DFT results

Calculations on ZrPo (P63/mmc) with MS1 yield an atomic volume of 25.4 Å³ per atom. Experiment gives it a volume of 24.30 Å³/atom (diffraction).
Calculations on CrIr4 (I4/m) with r²SCAN yield a mean density of states in a window of roughly ±0.2 eV centred on EF of 0.893 states/eV per atom.
Calculations on Sc4RuNi2Zn (R-3m) with WC (remark: doubtful: the k-mesh, or the interpolation on it, may be too coarse) yield a mean density of states in a window of roughly ±0.2 eV centred on EF of 0.607 states/eV per atom.
Calculations on Al1 As4 In4 Sb1 (Imm2) with r²SCAN yield a G_Hill of 29.46 GPa, an isotropic Young's modulus in the Voigt–Reuss–Hill (VRH) scheme of 75.47 GPa, a Hill-averaged Poisson ratio of 0.281, an empirically estimated Vickers hardness of 4.448 GPa and a vL (polycrystal) of 4.276 km/s.
Calculations on Br3 Cl1 K2 Pd1 (Amm2) with PBEsol yield a formation energy from the elements of -1.32 eV atom⁻¹.
With LDA, we obtain for Ge2 In2 S5 (P-3m1) (remark: doubtful: it includes the strain energy of another functional's geometry) a formation energy from the elements of -0.52 eV atom⁻¹.
With r²SCAN, we obtain for Co1 Si1 Ti1 (Pnma) (at a pressure of 4 GPa) a lattice constant a of 6.054 Å, a b lattice parameter of 3.668 Å, a lattice constant c of 6.784 Å, a ρ_calc of 5.947 g/cc, a ⟨dNN⟩ of 2.364 Å and a shortest Si–neighbor distance in the first coordination shell of 2.254 Å. Experiment gives Co1 Si1 Ti1 (Pnma) a = 6.1 Å (powder, Guinier X-ray diffraction, on the paper's own axes).
Calculations on Mn2Pd3 (I4/mmm) (spins parallel) with r²SCAN yield an atomic volume of 15.1 Å³ per atom.
With LDA, we obtain for Hf1 N5 Zr5 (C2/m) a calculated band gap of 0.00 eV.
Calculations on CoCu11 (C2/m) (+3% biaxial strain in the (010) plane) with PBEsol yield a net magnetic moment μ of 0.10 μB/atom.
Calculations on Mg3Sc2Co2 (C2/m) with PBEsol yield an atomic volume of 18.1 Å³ per atom.
Calculations on Hf1 S10 Ti4 (P-3m1) with vdW-DF-cx (remark: doubtful: the gap is so narrow that the bands may be crossed or inverted) yield a calculated band gap of 0.10 eV.